- BaNi2Sb2 (space group I4/mmm): r2SCAN+rVV10, for the best-conducting or the mean polarisation (remark: above a zero of ε1 at 0.98 eV that is too damped to count) energy of the lowest plasmon for the best-conducting or the mean polarisation 12.35 eV
- MnRuAs (space group P-62m): r²SCAN volume 14.8 Å³/atom; vs experiment: volume 14.76 Å³/atom (diffraction)
- YZnSbTe (space group P3m1): r2SCAN+rVV10 formation energy -0.71 eV/atom
- TlPd2S3 (space group P-3m1): HSE06 computed band gap 1.09 eV
- CaNb2B6 (space group P6/mmm): r²SCAN volume 10.0 Å³/atom
- Li5NiN2 (space group P2/m): r²SCAN density 2.43 g/cm³, cohesive energy 3.18 eV/atom, states at Fermi level 0.10 per eV per atom
- NOF (space group Pmn21): rev-vdW-DF2 formation energy -0.53 eV/atom
- SD-Li2PO2N: HSE06 net magnetic moment 0.00 μB/atom
- TaOsSb (space group F-43m), element: Sb: r2SCAN, harmonic lowest optical phonon at Γ (negative if imaginary) by r2SCAN 160 cm⁻¹, highest phonon at Γ without the LO shift by r2SCAN 200 cm⁻¹, lowest phonon among the waves that double the cell (negative if imaginary) by r2SCAN 96 cm⁻¹, most imaginary phonon (negative, or 0 if there is none) by r2SCAN 0 cm⁻¹, top of the phonon spectrum by r2SCAN 247 cm⁻¹, mean phonon frequency by r2SCAN 158 cm⁻¹
- ScBe2P2 (space group P-3m1): anisotropic Eliashberg theory in r2SCAN superconducting temperature by anisotropic Eliashberg theory in r2SCAN 0.0 K
- Pd3CdPbS2 (space group R-3m): r²SCAN formation energy -0.48 eV/atom
- MnPd2Te (space group Fm-3m): r2SCAN, from the Fermi surface mean plasma frequency 2.17 eV
- AcGaO3 (space group R-3c): r²SCAN electronic permittivity 4.49, lowest optical vibration at Γ 29 cm⁻¹, highest vibration at Γ, with the longitudinal shift 719 cm⁻¹, mean frequency of the polar vibrations 168 cm⁻¹
- Cs2Bi2GeTe5 (space group R3m): r2SCAN+rVV10 formation energy -0.58 eV/atom
- Nb2SeSI2 (space group Imm2): r2SCAN+rVV10 volume 25.9 Å³/atom
- Mg2OsSi (space group P63/mmc): PBEsol phonon-limited resistivity at 300 K along the best direction 23.51 μΩ cm, ratio of the highest to the lowest resistivity by direction 2.09, phonon-limited resistivity at 77 K by Ziman's formula 4.71 μΩ cm, rise of the phonon-limited resistivity with temperature at 300 K 0.37 % per K, Drude lifetime of the electrons at 300 K 6.4 fs, plasma energy in PBEsol 5.17 eV